DFT results

Li3InCo2O6 in C2/m by revPBE → formation energy -1.4 eV/atom
BaSrZr2O6 in Pmn21 by GGA-PBE → formation energy -3.3 eV/atom
AlGa3As3Sb in Pmm2 by GGA-PBEsol → formation energy -0.3 eV/atom
Na3As-type Li3P by GGA-PBEsol → formation energy -0.7 eV/atom
InGaAlN3 in P21 by PET-OMat-S+D3(BJ) (machine-learned potential) → formation energy -0.7 eV/atom
Ba2Mg3Hf2Co2 in P2/m by PET-OMat-S (machine-learned potential) → formation energy 0.1 eV/atom
monoclinic Ga4PSb3 in Cm, monoclinic by PBEsol+D3(BJ) (remark: doubtful: it includes the strain energy of another functional's geometry) → formation energy -0.1 eV/atom
trigonal VAsBr in P3m1, trigonal by PBE+D2 (remark: doubtful: it includes the strain energy of another functional's geometry) → formation energy -0.4 eV/atom
monoclinic Al4Ga3InP6As2 in Pm, monoclinic by PBE+D3 (remark: doubtful: it includes the strain energy of another functional's geometry) → formation energy -0.5 eV/atom
monoclinic In2Ni3Sb2 in C2/m, monoclinic by WC (remark: doubtful: it includes the strain energy of another functional's geometry) → formation energy -0.1 eV/atom
tetragonal Ga3InTl4Se8 in P-42m, tetragonal by r²SCAN → formation energy -0.7 eV/atom
Bi4S3Te3 in C2/m, sheet, 1 layer by PBE+D3(BJ) → formation energy -0.3 eV/atom
monoclinic In2SeS in Pm, monoclinic, 2D sheet, 1-layer by PBE+D3(BJ) → formation energy -0.5 eV/atom
CuPt-type GaInAs2 by PET-OMAD-S (machine-learned potential) → formation energy -0.2 eV/atom
monoclinic Ga2In2As3Sb in Cm, monoclinic by GGA-PBEsol → formation energy -0.2 eV/atom
monoclinic BiSnSbTe4 in C2/m, monoclinic by DFT-LDA (remark: doubtful: it includes the strain energy of another functional's geometry) → formation energy -0.2 eV/atom
hexagonal WOSe in P-6m2, hexagonal by rev-vdW-DF2 → formation energy -1.1 eV/atom
SnSi2Ge3 in Imm2 by GGA-PBEsol (remark: doubtful: it includes the strain energy of another functional's geometry) → formation energy 0.0 eV/atom
cubic Si4Sn3Ge in Pm-3m, cubic by r²SCAN → formation energy 0.5 eV/atom
trigonal C2As2Te in P-3m1, trigonal by PBEsol+D3(BJ) → formation energy 0.8 eV/atom
Si3GeN4O2 in P1 by RPBE (remark: doubtful: it includes the strain energy of another functional's geometry) → formation energy -1.2 eV/atom
cubic TiAgTl2F6 in Fm-3m, cubic by SevenNet-l3i5 (machine-learned potential) → formation energy -2.3 eV/atom
WMo3Te8 in Pm by PBE+D3(BJ) → formation energy -0.2 eV/atom
α-quartz GeO2 in P3121, trigonal by PW91 (remark: doubtful: it includes the strain energy of another functional's geometry) → formation energy -1.6 eV/atom [lab value: formation enthalpy = -554.6 kJ/mol (powder, 298 K, fluorine combustion calorimetry)]
WAlN2 in P3m1 by vdW-DF-C09 (remark: doubtful: it includes the strain energy of another functional's geometry) → formation energy -0.9 eV/atom
orthorhombic CdAs in Pbca, orthorhombic by PET-OMAD-S (machine-learned potential) → formation energy 0.0 eV/atom
Janus PtSSe in P3m1, trigonal by r²SCAN (remark: doubtful: it includes the strain energy of another functional's geometry) → formation energy -0.4 eV/atom
orthorhombic TiSiO4 in Cmmm, orthorhombic by revPBE (remark: doubtful: it includes the strain energy of another functional's geometry) → formation energy -2.5 eV/atom
GaAlN2 in Pmc21 by GGA-PBEsol → formation energy -1.0 eV/atom
orthorhombic NbTa2Ge6 in C222, orthorhombic by PET-OMAD-S (machine-learned potential) → formation energy -0.4 eV/atom
cubic ReSTe in F-43m, cubic by SevenNet-l3i5+D3(BJ) (machine-learned potential) → formation energy -0.5 eV/atom
trigonal TiTlKF6 in P3m1, trigonal by SevenNet-0 (machine-learned potential) → formation energy -3.0 eV/atom